DFT results

Compound  Symmetry  Case  Theory  Result  experimental value
Au4Sb2Te3  No. 12  -  r²SCAN+rVV10  mean Au Bader volume 22.9 Å3; mean Sb Bader volume 22.8 Å3; mean Te Bader volume 26.5 Å3  -
K3LiSiO4  No. 14  -  DFT (r2SCAN)  distance to the convex hull 0.0 meV per atom; cohesive energy 4.57 eV/atom; theoretical density 2.63 g/cm3  -
Ba2Co9O14  No. 148  -  r²SCAN+U  average volume per atom 10.9 Å^3/atom  Ba2Co9O14 (R-3m): volume = 10.83 Å³/atom (296 K, diffraction)
Li5Sn2  No. 166  -  DFT (r2SCAN)  theoretical band gap including spin-orbit coupling 0.00 eV  -
ruthenium dioxide (RuO2)  No. 60  -  DFT (r2SCAN)  abs(CQ) for O 2.85 MHz; highest nuclear quadrupole resonance frequency of oxygen 0.802 MHz  -
ZnCN3H6I3  No. 1  -  r²SCAN+rVV10  zz component of the Zn electric-field-gradient tensor in its principal axis system -2.94 ×10²¹ V/m²; electric field gradient asymmetry η at the zinc nucleus 0.94; abs(CQ) for Zn 8.66 MHz; highest nuclear quadrupole resonance frequency of zinc 2.31 MHz; zz component of the C electric-field-gradient tensor in its principal axis system 2.61 ×10²¹ V/m²; electric field gradient asymmetry η at the carbon nucleus 0.01  -
vacancy-ordered double perovskite cesium hexachlorotungstate(IV)  No. 225  -  r²SCAN+U+rVV10  zz component of the Cl electric-field-gradient tensor in its principal axis system 11.8 ×10²¹ V/m²; electric field gradient asymmetry η at the chlorine nucleus 0.31; abs(CQ) for Cl 23.3 MHz; highest nuclear quadrupole resonance frequency of chlorine 11.8 MHz  -
Ir3AuBi8  No. 148  -  r²SCAN+rVV10  heat of formation 0.01 eV/atom  -
La4Cu3O4S4  No. 121  -  DFT (r2SCAN)  ⟨q_Bader⟩(La) 2.05 e; ⟨q_Bader⟩(Cu) 0.49 e; ⟨q_Bader⟩(O) -1.33 e; ⟨q_Bader⟩(S) -1.08 e  -
Li4OCl2  I4/mmm  -  DFT (r2SCAN)  mean Li Bader volume 3.4 Å3; mean O Bader volume 17.7 Å3; mean Cl Bader volume 30.6 Å3  -
Cu3Al  No. 47  -  DFT (r2SCAN)  L* value 84; CIE a* 15; CIELAB b* 11; metric chroma C*ab 19  -
Sb3Te2S  P-3m1  121Sb Mössbauer spectrum  r²SCAN+rVV10  average isomer shift relative to InSb -5.37 mm/s  -
C6H6N2O4  No. 7  -  hybrid DFT (HSE06)  theoretical smallest direct gap 4.82 eV; theoretical band gap including spin-orbit coupling 4.74 eV  -
Ba4BiAsCl2  No. 10  -  r²SCAN+rVV10  electron effective mass mn* (density of states) 0.84 m_e; Nc at room temperature 1.9e+19 cm^-3; CB1–CB2 separation 0.01 eV; effective hole mass 1.0 m_e; m*_DOS,h 2.4 m_e; NV (300 K) 9.2e+19 cm^-3  -
Pt6Cu5B  Immm  -  DFT (r2SCAN)  volume-normalised absorption cross-section of a small spherical particle in water over 400–700 nm 15 μm²/μm³; volume-normalised absorption cross-section of a small spherical particle in water over 700–1350 nm 4.8 μm²/μm³  -
CsCdPdBr6  C2  -  r²SCAN+rVV10  distance to the convex hull 95 meV per atom; cohesive energy 2.63 eV/atom; theoretical density 4.21 g/cm3  -
Li4NiNbO6  No. 5  -  hybrid DFT (HSE06)  max abs(m) in Ni atomic spheres 0.89 μB  -
Ca3Ni7Pt2  No. 166  -  r²SCAN+SOC  anisotropy constant K 0.79 MJ/m³; E_MCA 0.13 meV per magnetic atom; spin magnetisation 0.19 T  -
Ba2MgPd2Al  No. 72  -  r²SCAN+rVV10  interband ε2 at 3 eV 6.1; interband ε2 at 5 eV 3.0  -
Y2Mn5B4  No. 69  -  DFT (r2SCAN)  yttrium 4d density of states at the Fermi energy per eV per yttrium atom 0.41; manganese 3d density of states at the Fermi energy per eV per manganese atom 0.59; boron 2p density of states at the Fermi energy per eV per boron atom 0.12  -
potassium tetrafluoroargentate(II) (K2AgF4)  No. 14  -  DFT (r2SCAN)  elastic stiffness constant C11 51.3 GPa; elastic stiffness constant C12 26.4 GPa; elastic stiffness constant C13 28.9 GPa; elastic stiffness constant C22 48.1 GPa; elastic stiffness constant C23 24.5 GPa; elastic stiffness constant C33 62.0 GPa  -
RhZn5  No. 71  -  DFT (r2SCAN)  elastic stiffness constant C44 42.1 GPa; elastic stiffness constant C55 60.1 GPa; elastic stiffness constant C66 47.0 GPa  -
NaPbMnCl6  No. 5  -  r²SCAN+U+rVV10  effective mass mn* for electrons 9° away from [101] 1.1 m_e; me* along b 5.5 m_e; effective mass mn* for electrons 3° away from [10−1] 7.1 m_e  -
Sc4Rh2Cu  No. 166  -  DFT (r2SCAN)  scandium 3d density of states at the Fermi energy per eV per scandium atom 0.66; rhodium 4d density of states at the Fermi energy per eV per rhodium atom 0.14; copper 3d density of states at the Fermi energy per eV per copper atom 0.094  -